formula & symmetry & system & theory & remark & result & measured \\
\hline
Ca3CdO4 & Cmmm & (010) facet & HSE06, as a correction to r2SCAN+rVV10 & from the mean of two faces 0.5 eV apart & IP (HSE06) 5.16 eV; electron affinity χ of the lowest-energy surface calculated with HSE06 0.75 eV & - \\
In2SnBi2 & C2/m & - & r2SCAN+rVV10 & - & volumetric mass density 8.74 g/cc; signed distance to the hull of all other phases (positive above) 124 meV/atom; cohesive energy of the solid 2.68 eV per atom; D(EF) 0.42 per eV per atom & - \\
La7ScTi8Sb8O48 & P312 & - & r2SCANh & - & magnetic moment per atom 0.00 μB per atom & - \\
AgHg2GaSe4 & I-42m & - & HSE06 & - & theoretical bandgap 0.60 eV & - \\
Eu2Zn2As3 & C2/m & - & r2SCAN+rVV10 & - & largest atomic magnetic moment 6.81 Bohr magnetons; μ_0M_s 1.04 T; magnitude of the spin polarization at the Fermi level 52 %; energy gain of the FM state over the most stable alternative spin configuration 5 meV per magnetic atom & - \\
BaNb2O6 & Pbam & (120) facet & RPBE & on (120), next to Nb and O & dissociative adsorption barrier of gas-phase H2 (RPBE) 0.72 eV; H2 dissociation TS energy (RPBE) 0.72 eV; dissociative chemisorption energy of H2 with fragments on neighbouring sites at the RPBE level 0.57 eV & - \\
Y3GaO & Cmcm & - & r²SCAN & - & formation enthalpy -1.58 eV per atom & - \\
MgSi & P21/m & - & LDA & - & formation enthalpy -0.07 eV per atom & - \\
KCu4Se2 & R-3m & (10-17) facet & r²SCAN & - & work function φ 3.77 eV & - \\
Pd & Fm-3m & - & r2SCAN+rVV10 & - & volumetric mass density 11.97 g/cc; signed distance to the hull of all other phases (positive above) 0 meV/atom; cohesive energy of the solid 4.45 eV per atom; D(EF) 1.36 per eV per atom & density 12 g/cm³ (at STP), cohesive energy 378 kJ/mol (atomisation enthalpy) \\
anorpiment (As2S3) & - & - & r2SCAN+rVV10 & - & atomic volume 24.7 Å3/atom & volume 24.42 Å³/atom (diffraction) \\
Bi2O3 & P-421c & - & HSEsol & - & magnetic moment per atom 0.00 μB per atom & - \\